Computed values

ordered W0.5Mo0.5S2, atomically thin sheet, -2% biaxial strain in its plane | LDA | calculated minimum direct band gap 1.805 eV
InBiPCl, atomically thin sheet | r2SCAN (remark: doubtful: the gap is so narrow that the bands may be crossed or inverted) | calculated minimum direct band gap 0.355 eV
Cd3S2Se (P3m1, #156), -3% biaxial strain in the (0001) plane, other dimensions held | PBE0@PBE | calculated minimum direct band gap 2.292 eV
YLuSi2O7 (C2/m, #12), -1.5% biaxial strain in the (100) plane | r2SCAN+rVV10 | calculated minimum direct band gap 5.380 eV
AgBiSe2 (P3m1) | PBE | calculated minimum direct band gap 1.178 eV
ordered ZrGe0.5Si0.5O4 (Cmm2, #35), on the lattice of Zr2TiSiO8 | PBE0 | calculated minimum direct band gap 4.846 eV
PbSb2Te4, atomically thin sheet | r2SCAN | calculated minimum direct band gap 1.160 eV
ordered In0.5Al0.5NO4 (C2, #5) | GW (G₀W₀@PBE) | calculated minimum direct band gap 5.716 eV
ZrTi3O8 (P-4m2) | LDA | calculated minimum direct band gap 2.161 eV
ordered Mg0.5Zn0.5O (C2/m, #12) | PBE | calculated minimum direct band gap 2.235 eV; vs experiment: Mg0.5Zn0.5O (alloy, P63mc): band gap = 4.5 eV (film)
InTe (indium monotelluride), atomically thin sheet, on the lattice of InSe | r2SCAN | calculated minimum direct band gap 2.265 eV
NaInO2 (sodium indate) (R-3m, #166), +2.4% biaxial strain in the (0001) plane, other dimensions held | PBE | calculated minimum direct band gap 1.778 eV; vs experiment: unstrained NaInO2 (R-3m): band gap = 3.9 eV (powder)
MgNb2O6 (magnesium niobate) (P-421m, #113), +2.25% uniaxial strain along [110] | HSE06@PBE | calculated minimum direct band gap 4.545 eV; vs experiment: unstrained MgNb2O6 (Pbcn): optical gap = 4.2 eV (single crystal, 15 K, optical absorption edge)
ordered Sc0.6In0.4N (I4/mmm, #139), -2% biaxial strain in the (001) plane | PBEsol (remark: doubtful: the gap is so narrow that the bands may be crossed or inverted) | calculated minimum direct band gap 0.209 eV
ZnPb3O4 (P4mm, #99), +1% uniaxial strain along [100], other dimensions held | revPBE+D3(BJ) | calculated minimum direct band gap 1.692 eV
zircon-type hafnium orthosilicate, +1.2% uniaxial strain along [100] | PBE | calculated minimum direct band gap 5.574 eV
ordered In0.5Ga0.5AlO3 (R3, #146) | PBE+D3(BJ) | calculated minimum direct band gap 2.933 eV
Bi2PbSnO6 (Pmm2, #25) | PBE0 | calculated minimum direct band gap 2.792 eV
Rb2Ni3S4 (Fmmm, #69) | HSE06 | calculated minimum direct band gap 2.621 eV
ordered Sn0.5Ge0.5Se0.25S0.5Te0.25 (Pm, #6) | PBE0@PBE | calculated minimum direct band gap 1.570 eV
BaPbF4 (R-3m) | GW (G₀W₀@PBEsol) | calculated minimum direct band gap 7.186 eV
Sr2CaMoO6 (Fm-3m), at 4.5 GPa | PBEsol | calculated minimum direct band gap 2.119 eV; vs experiment: Sr2CaMoO6 (P21/c) at ambient pressure: band gap = 2.7 eV (powder, diffuse reflectance)
AgAlSSe (Cc, #9) | PW91 | calculated minimum direct band gap 1.417 eV
ZrSi3O8 (P3) | PBEsol | calculated minimum direct band gap 5.173 eV
S (sulphur) (P3121, #152) | LDA | calculated minimum direct band gap 1.939 eV
SnSSe, atomically thin sheet | optB88-vdW | calculated minimum direct band gap 1.312 eV
Mg3P2 (magnesium phosphide) (Ia-3, #206) | r2SCAN | calculated minimum direct band gap 1.970 eV; vs experiment: band gap = 1.6 eV (approximate value)
Li2HfMoO6 (C2) | PBE0@PBE | calculated minimum direct band gap 5.255 eV
YScGa2O6 (R3, #146), on the lattice of YScAl2O6 | mBJ | calculated minimum direct band gap 5.926 eV
Ti3SiO8 (R-3, #148), on the lattice of Sn3SiO8 | HSE06 | calculated minimum direct band gap 3.165 eV
ordered ZnSe0.6Te0.4 (Imm2, #44), +2% uniaxial strain along [001], other dimensions held | r2SCAN | calculated minimum direct band gap 1.230 eV
ordered AlSe0.5S0.5 (P3m1, #156), on the lattice of Ga2SeS | PBEsol+D3 | calculated minimum direct band gap 1.907 eV